First-principles data

HSE12 predicts that GeSi2 (P-3m1) (-1.5% biaxial strain in the (0001) plane) has a calculated energy band gap of 1.20 eV.
revTPSS gives InGa3NSb3 (P3m1) (remark: doubtful: it includes the strain energy of another functional's geometry) a formation energy from the elements of 0.23 eV per atom.
Experimentally, BeO (P63mc) has a volume of 6.90 Å³/atom (diffraction). rSCAN predicts that BeO (F-43m) has an atomic volume of 6.8 A^3/atom.
HSE06 hybrid DFT predicts that AuAlS2 (P2/c) (under uniaxial strain of +1.5% in the [001] direction) (remark: without LO-TO splitting) has a maximum zone-center phonon frequency (no LO-TO splitting) of 440 cm^-1.
DFT-LDA predicts that Mg4ZnO5 (Immm) has a formation energy from the elements of -2.87 eV per atom.
optB86b-vdW predicts that Ti2GaN (R-3m) (at 10 GPa) has a D(E) averaged from about 0.2 eV below to about 0.2 eV above EF of 0.378 states/eV per atom and a Fermi-surface average of vF of 3.579 10⁵ m/s.
DFT (PBEsol) gives Ag2ZnSiS4 (I-4) a lowest zone-center optical phonon frequency (negative if imaginary) of 32.30 cm^-1, an average high-frequency dielectric constant of 6.936, an average lattice thermal conductivity at 300 K of 0.984 W/(m·K), a κph(300 K) perpendicular to the c axis of 1.038 W/(m·K), a lattice thermal conductivity in the c direction at 300 K of 0.875 W/(m·K) and an average κL at 300 K (isotopically pure) of 0.987 W/(m·K).
DFT (PBEsol) predicts that ordered In0.25Al0.75N (Pm) ((010)-plane biaxial strain: +2%) has a calculated minimum vertical band gap of 1.770 eV.
DFT-LDA predicts that ZrTi2SSe5 (P3m1) (remark: doubtful: it includes the strain energy of another functional's geometry) has a formation energy from the elements of -1.25 eV per atom.
Measurements on unstrained VRh3 (Pm-3m) find a volume of 13.55 Å³/atom (diffraction). MS1 gives VRh3 (Pm-3m) (-1.2% uniaxial strain along [001]) an atomic volume of 13.3 A^3/atom.
r2SCAN+SOC gives D023 Pd3In (under uniaxial strain of +2% in the [001] direction) an atomic volume of 16.0 A^3/atom.
r2SCAN meta-GGA predicts that V2Pt3Zn (P4/mmm) (+0.75% uniaxial strain along [001]) (remark: without LO-TO splitting) has a maximum zone-center phonon frequency (no LO-TO splitting) of 305 cm^-1.
HSE06 hybrid DFT gives RhIn2 (Cmc2_1) (under uniaxial strain of +1.5% in the [001] direction) a calculated energy band gap of 0.00 eV.
r2SCAN+D3(BJ) gives Ti3S2Se4 (P3m1) a formation energy from the elements of -1.40 eV per atom.
B1WC gives ZrSn2S4Se2 (P3m1) (3 GPa) a calculated minimum vertical band gap of 1.952 eV.
HSE06 hybrid DFT predicts that PdCuGa2 (P4/mmm) (remark: without LO-TO splitting) has a maximum zone-center phonon frequency (no LO-TO splitting) of 195 cm^-1.
Experiment gives unstrained TiCu (P4/nmm) a volume of 14.22 Å³/atom (diffraction). r2SCAN+D3(BJ) predicts that gamma-TiCu (P4/nmm) (+3% biaxial strain in the (110) plane) has an atomic volume of 14.3 A^3/atom.
r2SCAN+rVV10 gives Hf3Pt2SSe9 (P3m1) (under uniaxial strain of +1% in the [1-100] direction) an a-axis length of 3.744 Å, a cell length c of 29.47 Å, a volumetric mass density of 7.789 g/cc, an average nearest-neighbor distance of 2.588 Å, a smallest first-neighbour distance of hafnium of 2.550 Å and a longest Hf–X distance (X = first-shell neighbor) of 2.685 Å.
r2SCAN meta-GGA gives Mn3Pd2 (P4/mmm) (remark: not the ground state; doubtful: it relaxed to a cell whose proportions differ from the given one's by over 8%) a calculated energy band gap of 0.00 eV.
PBEsol+DMFT predicts that TaRu5 (P-62m) has a largest long-lived d-shell local moment in the paramagnetic state of 0.130 Bohr magnetons, a maximum short-time (τ = 0) d-shell moment of 1.568 Bohr magnetons and a quasiparticle mass enhancement of 1.166.
GFN1-xTB (tight binding) gives Si2CN4 (Aea2) (uniaxial [100] strain of +2.4%, laterally clamped) a lowest zone-center optical phonon frequency (negative if imaginary) of 134.8 cm^-1.
HSE06 hybrid DFT gives SrMgAgSn2 (I-4m2) (under uniaxial strain of +3% in the [001] direction) a lowest zone-center optical phonon frequency (negative if imaginary) of 48.47 cm^-1.
DFT (PBEsol) gives AgMgSn (I4mm) (remark: without LO-TO splitting) a maximum zone-center phonon frequency (no LO-TO splitting) of 200 cm^-1.
DFT (PBEsol) predicts that ordered KLiSe0.25S0.25Te0.5 (I4mm) has a Hill-averaged shear modulus GH of 14.79 GPa, a modulus of elasticity (Hill average) of 36.71 GPa, a maximum zone-centre phonon frequency ω_max of the modelled cell of 389.0 cm^-1, a K2Li2SeTe–K2Li2STe mixing energy (P4mm endmembers as reference) of -0.087 meV/atom, a VRH Poisson's ratio of 0.241 and a polycrystalline longitudinal sound velocity of 3.825 km s⁻¹.